Fr2MnI2Cl4 in I4/mmm (+1% biaxial strain in the (001) plane, other dimensions held) was studied in DFT-PBEsol, where its net spin moment equals 0.33 μ_B/atom. CaGeTe2 in R-3m (at 1 GPa) was studied in DFT (LDA), where its mean atomic volume equals 27.3 Å^3/atom. GaAlPN in P3m1 was studied in PET-OMat-S (machine-learned potential), where its bulk modulus K equals 99 GPa. Within PBEsol+U, MgVO2 in C2/m (uniaxial strain ε = -1% along [100]) is found to have a maximum site-projected spin moment of 2.595 μ_B. Cu5Ni in P4/mmm was studied in DFT-PBEsol, where its ρ_calc equals 9.364 g/cm3, its mean distance to the closest neighbouring atom equals 2.490 Å, its a equals 2.507 Å, its cell length c equals 10.62 Å and its average of the 12 shortest interatomic distances from the Cu site equals 2.510 Å. Within DFT-PBEsol, SrB2Se4 in Cccm is found to have a Θ_D (elastic) of 264.9 K. Within mBEEF, Pt3Ga in R-3m is found to have a mean atomic volume of 14.3 Å^3/atom. In the lab, Pt3Ga (P4/mbm) shows a volume of 14.76 Å³/atom (diffraction). Within MGGAC, SnVGe2 in Pmc21 (using the SnSiGe2 cell parameters) is found to have a near-Fermi-level density of states (DOS, window half-width ≈ 0.2 eV) of 0.601 states/eV per atom, an electron spin polarization in an energy window around E_F of 1.36 % and a maximum site-projected spin moment of 1.798 μ_B. Within rVV10, IrGe2 in Fm-3m is found to have a calculated band gap of 0.00 eV. Within DFT-PBEsol, ordered In0.5Al0.5P0.75As0.25 in R3m (uniaxial strain ε = +1% along [0001]) is found to have a mean atomic volume of 23.5 Å^3/atom. Within DFT (LDA), VInSbF6 in P3 (remark: doubtful: it includes the strain energy of another functional's geometry) is found to have a ΔH_f of -2.21 eV atom⁻¹. Within DFT (r2SCAN), CuGaC4P2N2 in Cmm2 is found to have a reciprocal of the direction-averaged inverse hole effective mass of 1.990 m0 and a highest zone-center phonon frequency of the computed cell of 2280 1/cm. Within DFT (r2SCAN), CdAlAsS in R3m (using the CdGaAsS cell parameters) is found to have a mean distance to the closest neighbouring atom of 2.404 Å and an average of the 4 shortest interatomic distances from the Al site of 2.419 Å. Within r2SCAN+SOC, AgAuCdSiS4 in I-4 is found to have a ΔH_f of -0.48 eV atom⁻¹. ZrNi6Al in P4/mmm (under 16 GPa) was studied in DFT (r2SCAN), where its a equals 3.578 Å, its cell length c equals 6.909 Å, its ρ_calc equals 8.829 g/cm3, its mean distance to the closest neighbouring atom equals 2.443 Å, its minimum first-shell distance around Al equals 2.413 Å and its longest Al–neighbour distance in the first coordination sphere equals 2.530 Å. Within DFT-PBEsol, YIn2GaN4 in P3m1 (remark: without LO-TO splitting) is found to have a highest optical phonon frequency at Γ of 645 1/cm.